First-principles data

Bi5S7 (space group C2/m) / r2SCAN+rVV10, from the Fermi surface / average plasma frequency ω_p: 2.59 eV
ZrBi2 (space group I4/mmm, No. 139) / r2SCAN+rVV10, from the Fermi surface / average plasma frequency ω_p: 5.85 eV
shandite Rh3Tl2S2 / r2SCAN+rVV10, from the Fermi surface / average plasma frequency ω_p: 3.00 eV
FeB-type YPt / r2SCAN+rVV10, from the Fermi surface / average plasma frequency ω_p: 3.86 eV
RuPt3 (space group P4/mmm, No. 123) / r2SCAN, from the Fermi surface / average plasma frequency ω_p: 6.94 eV
Sr3Ag2 (space group R-3) / r2SCAN+rVV10, from the Fermi surface / average plasma frequency ω_p: 2.44 eV
In3Se4 (space group R-3m, No. 166) / r2SCAN, from the Fermi surface / average plasma frequency ω_p: 3.30 eV
Ti4NbN4 (space group I4/m) / r2SCAN, from the Fermi surface / average plasma frequency ω_p: 3.69 eV
SrRhAl4 (space group Pmma, No. 51) / r2SCAN, from the Fermi surface / average plasma frequency ω_p: 3.97 eV
Mg2Ni2Ge (space group C2/c, No. 15) / r2SCAN, from the Fermi surface / average plasma frequency ω_p: 4.20 eV
Zr2Si (space group I4/mcm, No. 140) / r2SCAN, from the Fermi surface / average plasma frequency ω_p: 3.52 eV
Mn2Pd4AlSn (space group R-3m) / r2SCAN, from the Fermi surface / average plasma frequency ω_p: 5.80 eV
sulphotsumoite (Bi3Te2S) / r2SCAN+rVV10, from the Fermi surface / average plasma frequency ω_p: 0.32 eV
TiNi6Cu (space group P4/mmm, No. 123) / r2SCAN, from the Fermi surface / average plasma frequency ω_p: 3.90 eV
Rh3In2S2 (space group R-3m, No. 166) / r2SCAN, from the Fermi surface / average plasma frequency ω_p: 3.06 eV
Ba5GeBr4 (space group I4/m, No. 87) / r2SCAN, from the Fermi surface / average plasma frequency ω_p: 2.92 eV
MgAgSb (space group F-43m) / r2SCAN, from the Fermi surface / average plasma frequency ω_p: 2.51 eV
Ti4C3Bi (space group R-3m, No. 166) / r2SCAN, from the Fermi surface / average plasma frequency ω_p: 3.77 eV
Y2CoAl8 (space group P4/mmm, No. 123) / r2SCAN, from the Fermi surface / average plasma frequency ω_p: 4.50 eV
SrNi3S3 (space group P63/m) / r2SCAN+rVV10, from the Fermi surface / average plasma frequency ω_p: 2.69 eV
Ba4PbBi3O12 (space group P-1, No. 2) / r2SCAN, from the Fermi surface / average plasma frequency ω_p: 2.46 eV
CaCuP (space group P63/mmc) / r2SCAN, from the Fermi surface / average plasma frequency ω_p: 0.52 eV
Ca4S3 (space group R-3m, No. 166) / r2SCAN+rVV10, from the Fermi surface / average plasma frequency ω_p: 1.22 eV
AlB2-type MgB2 (space group P6/mmm, No. 191) / r2SCAN, from the Fermi surface / average plasma frequency ω_p: 7.13 eV; vs observed: plasma energy 6.3 eV (roughly, along c, from the spectral weight below 1.7 eV, at room temperature, by ellipsometry and reflectivity, on a single crystal)
In3Se2S2 (space group R-3m, No. 166) / r2SCAN, from the Fermi surface / average plasma frequency ω_p: 3.32 eV
Ba2In2Sb3 (space group C2/m) / r2SCAN, from the Fermi surface / average plasma frequency ω_p: 1.42 eV
CrB-type YSi / r2SCAN+rVV10, from the Fermi surface / average plasma frequency ω_p: 3.85 eV
Ti2TaMo2 (space group R-3m) / r2SCAN, from the Fermi surface / average plasma frequency ω_p: 3.96 eV
Ta2Pd (space group Fmmm, No. 69) / r2SCAN, from the Fermi surface / average plasma frequency ω_p: 5.79 eV
TiNb4In (space group Cmmm, No. 65) / r2SCAN, from the Fermi surface / average plasma frequency ω_p: 4.06 eV
Sc2AsSe (space group R-3m, No. 166) / r2SCAN, from the Fermi surface / average plasma frequency ω_p: 4.47 eV
Ti4CdC3 (space group P63/mmc, No. 194) / r2SCAN, from the Fermi surface / average plasma frequency ω_p: 3.22 eV